Calculated properties

At the GFN1-xTB (tight binding) level, 3R-molybdenum(IV) selenide (space group R3m, #160) (-1.5% biaxial strain parallel to (0001)) (remark: doubtful: it relaxed to a cell whose proportions differ from the given one's by over 8%) shows a frequency of the lowest Γ-point optical mode (negative values denote imaginary frequencies) of 134.2 cm^-1.
According to PBE, zinc monoxide (under uniaxial strain of -1% in the [0001] direction) (remark: doubtful) has a static relative permittivity of 11. As measured, unstrained ZnO (P63mc) has a static permittivity of 8.75.
According to GW (G0W0@PBE), ordered Sc0.5In0.5N (space group R-3m, #166) has a calculated band gap Eg of 2.6 eV.
At the r2SCAN level, arsenenic acid (space group R-3, #148) shows a calculated direct gap Eg,dir of 3.398 eV.
At the PBE+D3(BJ) level, PtSe4Sn (space group P-3m1, #164) shows a V/N of 23 Å3/atom.
At the PBE level, Y2ScAlN4 (space group Pmm2) shows a conduction-band effective mass of 0.45 mₑ.
According to r2SCAN, zinc blende gallium mononitride (space group F-43m, #216) (+1% biaxial strain parallel to (001)) has a V/N of 11 Å3/atom. In experiments on unstrained GaN (P63mc), the volume is 11.52 Å³/atom (diffraction).
At the PBE level, K6O7Si2 (space group P21/c, #14) shows a conduction-band effective mass of 0.47 mₑ.
At the SevenNet-0 (machine-learned potential) level, CdLuSn (space group F-43m, #216) shows a frequency of the lowest Γ-point optical mode (negative values denote imaginary frequencies) of 93.93 cm^-1.
At the PET-OMAD-S (machine-learned potential) level, InGa2P3 (space group Imm2) shows a V/N of 22 Å3/atom.
At the PBEsol level, HfNTi (space group Cmmm, #65) (+2.4% [010] uniaxial strain, lateral dimensions fixed) shows a calculated band gap Eg of 0.0 eV.
At the rev-vdW-DF2 level, O4Pb3Sn (space group Pm, #6) ((001) plane strained biaxially by +2%, remaining dimensions unchanged) shows an elastic strain energy of 3.725 meV/atom and an average in-plane normal stress (+ tensile, − compressive) of 1.760 GPa.